Simulation summary

Ir₆InSn₂B₃ in P6̄2m, no. 189 | r2SCAN | theoretical density: 14.22 g/cm3 | formation energy with respect to competing phases: 18 meV per atom | cohesion energy: 6.10 eV/atom | N(E_F): 0.30 per eV per atom
Ba₄Sb₂Te in I4̄2d, no. 122, v(Te)⁰ defect | r²SCAN+rVV10 | change in total supercell magnetisation on introducing a vacancy: 0.00 μB
HgSb₂O₆(0001) surface in P3̄1m, no. 162, atoms: as cut | r²SCAN+rVV10 | ionization potential (semilocal DFT): 6.08 eV | electron affinity χ from a semilocal functional: 4.91 eV
Ti₃Au₂C₂Sb in R3m, no. 160 | r2SCAN | magnetic moment: 0.00 μ_B/atom
Ti8P9 in C2/m, (11-2) surface | r2SCAN | workfunction: 4.38 eV
Lu₅Ag₂Sb(001) surface in I4/mcm, no. 140 | r²SCAN+rVV10 | E_surf: 1.25 J/m2
Cu₃Ga₄Se₈ in P4̄, no. 81 | r2SCAN | r²SCAN adsorption energy of H: -0.67 eV | energy of adsorption of OH (r²SCAN meta-GGA): 0.28 eV | ΔE(H*) − ΔE(OH*) computed with r2SCAN: -0.96 eV
Sr3Lu2Si3O12 in Ia-3d | r²SCAN+rVV10 | magnetic moment: 0.00 μ_B/atom
Ti2NbC2 in C2/c | r2SCAN | modulus of rigidity: 129 GPa | modulus of elasticity: 317 GPa
Ta₅N₆ in P6₃22, no. 182 | r2SCAN | mean atomic volume: 11.0 Å^3/atom [measured: Ta5N6 (P63/mcm): volume = 10.92 Å³/atom (diffraction)]
TlZnB₅O₁₀ in P2₁/c, no. 14 | r2SCAN | theoretical density: 5.22 g/cm3 | formation energy with respect to competing phases: 26 meV per atom | cohesion energy: 5.90 eV/atom
ScIn₂GaO₆ in R3, no. 146 | r2SCAN | bulk elastic modulus: 187 GPa
ThFe₃Hg₂(101̄2) surface in P6/mmm, no. 191 | r2SCAN | E_surf: 0.77 J/m2
AgHg2BSe4 in I-4 | HSE06+D3 | mean atomic volume: 23.0 Å^3/atom
Ti₂MnCu₂Zn₂ in I4/mmm, no. 139 | r2SCAN | calculated band gap: 0.00 eV
Ga₂AlP₃(112̄0) surface in P3m1, no. 156 | r2SCAN | E_surf: 0.96 J/m2
Cs₄Mg₃As₂S₂(100) surface in Cccm, no. 66 | r²SCAN+rVV10 | ionization potential (semilocal DFT): 2.03 eV | electron affinity χ from a semilocal functional: -0.35 eV
Ba3NTe in Imma, (001) surface | r2SCAN | workfunction: 2.64 eV
NiPt₂Al₃ in P3̄m1, no. 164 | r2SCAN | mean atomic volume: 13.6 Å^3/atom
MgBe₂Zn₂Po₅(201̄) surface in C2, no. 5 | r2SCAN | valence band maximum below the vacuum level: 5.09 eV
Pd₄Pb in R3̄m, no. 166 | r2SCAN | bulk elastic modulus: 152 GPa
RaSrSi₂N₄(100) surface in P2₁/c, no. 14 | r²SCAN+rVV10 | ionization potential (semilocal DFT): 1.02 eV | electron affinity χ from a semilocal functional: -2.07 eV
Sr2Bi2O4Se in I4/mmm | r²SCAN+rVV10 | ΔH_f: -1.97 eV/atom
NdAcON(210) surface in P4/mmm, no. 123 | r2SCAN | E_surf: 0.95 J/m2